hybrid DFT (HSE06) gives a neutral Cu interstitial in SrPtH4 (Immm) (36-atom cell) a computed maximum bandgap in the neighbourhood of the Fermi energy of 1.730 eV and a computed energy of the lowest unoccupied state relative to the highest occupied state of 0.000 eV.
DFT (LDA) predicts that neutral interstitial H in Y<sub>2</sub>PbTe<sub>4</sub> (#2) (periodic cell with 35 atoms) has a computed maximum bandgap in the neighbourhood of the Fermi energy of 0.570 eV and a computed energy of the lowest unoccupied state relative to the highest occupied state of 0.000 eV.
DD-r²SCANH predicts that Cd on the Zn site (site 1 of 2) in ZnTe (#59) (1-in-12 replacement) has a computed maximum bandgap in the neighbourhood of the Fermi energy of 2.337 eV and a computed energy of the lowest unoccupied state relative to the highest occupied state of 2.337 eV. In experiments on undoped ZnTe (phase not stated), the band gap is 2.26 eV (300 K, direct; zincblende and wurtzite not distinguished).
HSE06+D3(BJ) gives neutral interstitial H in HgO (#15) (periodic cell with 36 atoms) a computed maximum bandgap in the neighbourhood of the Fermi energy of 2.213 eV and a computed energy of the lowest unoccupied state relative to the highest occupied state of 0.000 eV. When undoped HgO (Pnma) is measured, the band gap is 1.9 eV (powder).
DFT (LDA) gives KAgSiF6 (P312) a computed maximum bandgap in the neighbourhood of the Fermi energy of 3.022 eV and a computed energy of the lowest unoccupied state relative to the highest occupied state of 3.022 eV.
r²SCAN50 predicts that Os on the Ru site in SrRu<sub>2</sub>O<sub>6</sub> (#162) (1-in-6 replacement) has a computed maximum bandgap in the neighbourhood of the Fermi energy of 5.698 eV, a computed energy of the lowest unoccupied state relative to the highest occupied state of 5.698 eV, a cell spin magnetic moment of 0.000 μB and a highest spin magnetic moment among all atomic sites of 1.990 μB. In the lab, undoped SrRu2O6 (P-31m) shows a band gap of 0.4 eV (single crystal, 10 K, Ru L3 RIXS).
hybrid DFT (HSE06) predicts that Cd on the In site (site 1 of 2) in InGaN<sub>2</sub> (#9) (1-in-12 replacement) has a computed maximum bandgap in the neighbourhood of the Fermi energy of 0.912 eV, a computed energy of the lowest unoccupied state relative to the highest occupied state of 0.488 eV and a highest spin magnetic moment among all atomic sites of 0.329 μB. When In0.5Ga0.5N (alloy, wurtzite, P63mc) is measured, the band gap is 1.75 eV (film, 295 K, optical absorption).
hybrid DFT (HSE06) gives Sb on the Si site in SrCaSiO<sub>4</sub> (#11) (1-in-4 replacement) a computed maximum bandgap in the neighbourhood of the Fermi energy of 2.219 eV, a computed energy of the lowest unoccupied state relative to the highest occupied state of 1.909 eV, a cell spin magnetic moment of 1 μB and a highest spin magnetic moment among all atomic sites of 0.227 μB.